| formula | space group | method | remark | bulk modulus K [GPa] | lab value |
|---|---|---|---|---|---|
| ilmenite lithium metaniobate | - | GGA-PBEsol | - | 89 | LiNbO3 (R3c): bulk modulus = 112 GPa |
| ordered Ta$_{0.5}$Nb$_{0.5}$Co$_3$ | P4/mmm, tetragonal | PET-OMat-S (machine-learned potential) | - | 212 | - |
| ordered SrSe$_{0.75}$S$_{0.25}$ | Pm$\bar{3}$m, cubic | PET-OMat-S+D3(BJ) (machine-learned potential) | - | 46 | - |
| ordered TaSn$_{0.5}$Ge$_{0.5}$O$_4$ | I$\bar{4}$, tetragonal | MACE-MPA-0 (machine-learned potential) | - | 155 | - |
| Zn$_6$Se$_3$TeS$_2$ | P2, monoclinic | GGA-PBEsol | - | 73 | - |
| Ca$_3$GeS | Pm$\bar{3}$m, cubic | GGA-PBE | doubtful: differences from other cells or methods may come from unequal k-meshes, smearings or other settings | 38 | - |
| boron nitride | F$\bar{4}$3m, cubic | GGA-PBEsol | - | 386 | bulk modulus = 387 GPa (zincblende, X-ray diffraction under pressure) |
| ordered In$_{0.75}$Ga$_{0.25}$Sb | P$\bar{4}$3m, cubic | GGA-PBEsol | - | 46 | - |
| ordered In$_{0.75}$Al$_{0.125}$Ga$_{0.125}$P | P1, triclinic | PET-MAD-S 1.6 (machine-learned potential) | - | 68 | - |
| In$_6$Sb$_2$AsP$_3$ | P31m, trigonal | GGA-PBE | - | 47 | - |
| PdAg$_3$ | Pm$\bar{3}$m, cubic | MACE-MPA-0 (machine-learned potential) | - | 100 | - |
| Nb$_5$TaCN$_2$ | Cm, monoclinic | PET-OMat-S (machine-learned potential) | - | 238 | - |
| ordered AlAs$_{0.2}$P$_{0.4}$Sb$_{0.4}$ | P1, triclinic | MACE-MPA-0 (machine-learned potential) | - | 73 | - |
| Ag$_3$Ca | Pm$\bar{3}$m, cubic | GGA-PBE | - | 53 | - |
| GaBP$_2$ | R3m, rhombohedral | r²SCAN | - | 113 | - |
| Cu$_2$OSe | P$\bar{4}$m2, tetragonal | GGA-PBE | - | 92 | - |
| NiCo$_2$Fe$_3$ | P$\bar{3}$m1, trigonal | SevenNet-l3i5 (machine-learned potential) | - | 85 | - |
| MgZn3Si4O12 | C2 | GGA-PBEsol | - | 92 | - |
| ZB indium monophosphide | - | GGA-PBEsol | - | 66 | bulk modulus = 71.1 GPa |
| PVO$_4$ | I$\bar{4}$, tetragonal | GGA-PBE | - | 18 | - |
| NiCu$_3$ | Pm$\bar{3}$m, cubic | MEAM (force field) | - | 154 | - |
| Cu3TaSeS3 | R3m | PET-OMat-S+D3(BJ) (machine-learned potential) | - | 45 | - |
| fcc gold | - | EAM (force field) | - | 167 | bulk modulus = 173.2 GPa (300 K) |
| bromargyrite (silver monobromide) | - | GGA-PBE | - | 39 | bulk modulus = 40.6 GPa (rock salt, single crystal, from stiffness constants) |